Simulation summary

When rhombohedral Ga₂AlB₂As₅ [R3m] (R3m-ordered, unlike-pair fraction 20%) is calculated with SevenNet-0 (machine-learned potential), the mean atomic volume is 19.2 Å^3/atom. We ran HSE06 hybrid DFT on La3In2Ga [P-3m1] (-0.8% biaxial strain in the (11-20) plane) and found that its mean atomic volume is 29.3 Å^3/atom. When Hf2WS2Se4 [P3m1] (+2.4% uniaxial strain along [1-100]) is calculated with r2SCAN+rVV10, the mean atomic volume is 23.6 Å^3/atom. We ran EAM (force field) on monoclinic CoFe₈Pt₃ [P2/m] and found that its mean atomic volume is 11.9 Å^3/atom. We ran DFT (PBEsol) on rhombohedral TiTaCo₃Ag [R3m] and found that its mean atomic volume is 13.4 Å^3/atom. When rhombohedral PbMgSSe [R3m] (R3m-ordered, unlike-pair fraction 25%) is calculated with SevenNet-0 (machine-learned potential), the mean atomic volume is 23.7 Å^3/atom. We ran HSE06 hybrid DFT on tetragonal Ti₅Rh₄Al [P4/mmm] and found that its mean atomic volume is 14.8 Å^3/atom. We ran HSE06 hybrid DFT on orthorhombic Ga₂TaSbO₈ [Cmmm] and found that its mean atomic volume is 10.8 Å^3/atom. We ran HSE06 hybrid DFT on rhombohedral Sr₂BiSbO₆ [R3̄] (P = 8 GPa) and found that its mean atomic volume is 14.0 Å^3/atom. We ran rVV10 on triclinic SnPbCd₂Br₄I₄ [P1̄] ((100) biaxial strain, ε = +0.75%) and found that its mean atomic volume is 36.2 Å^3/atom. We ran r2SCAN+D3(BJ) on SnBiSe3 [R-3] (+0.8% biaxial strain in the (0001) plane) and found that its mean atomic volume is 29.6 Å^3/atom. We ran PBEsol+D3(BJ) on triclinic C₂₄H₁₂B₂N₄S₄ [P1̄] and found that its mean atomic volume is 11.5 Å^3/atom. When C24H12B2N4S4 (P-1) is measured, the volume is 12.65 Å³/atom (173 K, diffraction).